Simulation summary

- zinc-blende SiGe, (110) face, d_slab = 7.9 Å, hydrogen termination: PET-MAD-S 1.6 (machine-learned potential) surface formation energy with respect to the bulk and H2 molecules 0.316 J/m^2
- InAlPAs (Pm, #6), (010) face, 14.3 Å thick film: PBEsol E_vac − E_CBM 4.4 eV
- Sr2GaSbO6 (I4/m), (100) surface, 11.0 Å film: WC E_vac − E_CBM 4.9 eV
- MnCdV2O7 (C2, #5): r2SCANh (remark: not the ground state; doubtful: the result may owe much to the strain of another method's geometry) calculated energy gap 0.9 eV
- HfTi4N5 (I4/m, #87), (001) face, 4.3 Å thick film: PBE density of states N(E) averaged over approximately EF ± 0.2 eV 0.512 states/eV per atom
- Na2Li2Se3S (P3m1, #156): GW (G₀W₀@PBEsol) calculated energy gap 1.4 eV
- Rb2K2SeS4 (Cmm2): r2SCAN+D3(BJ) calculated energy gap 1.5 eV
- TiHfCN (R3m, #160), N_C^×, supercell of 28 atoms: r2SCAN average nearest-neighbor outward relaxation at the defect site 0.017 Å, maximum host-atom displacement 0.031 Å
- Sc3YAl2N6 (Cm, #8), C_N (site 6 of 6), 5.56% C substitution: r2SCAN lattice parameter a 11.81 Å, unit-cell parameter b 3.487 Å, c 7.863 Å, doped-site bond distance d_avg, averaged over the 5 nearest neighbours 2.322 Å, relative change in mean atomic volume 1.101 %
- Li7BiO6 (R3, #146), N_O (5-fold site), 1 out of 12: PBE total magnetic moment per cell 1 μB, max. atomic spin moment ms 0.843 μB
- Cs2SnI6 (Fm-3m), (111) surface, 13.3 Å film: PBE (remark: doubtful: it includes the strain energy of another functional's geometry) E_surf 0.0 J/m^2
- Si4Ge3C (P-43m): PET-OMat-S (machine-learned potential) V/N 18 Å³/atom
- SiNb2N3 (P-3m1, #164), (10-10) face, 5.0 Å thick film: PBE E_surf 1.7 J/m^2
- KCrS2 (R-3m): HSE06 calculated maximum bandgap in the neighbourhood of the Fermi energy 2.356 eV, calculated gap between the highest occupied and lowest unoccupied levels 2.356 eV, max. atomic spin moment ms 3.158 μB [experiment: ordered moment 3.04 μB (for Cr, by neutron scattering)]
- zinc-blende ZnS (F-43m), (110) surface, 9.5 Å film: r2SCAN E_surf 0.6 J/m^2
- Bi2Sb2Se3Te3 (Cm), sheet, 3 layers: vdW-DF-C09 calculated Eg (direct) 0.272 eV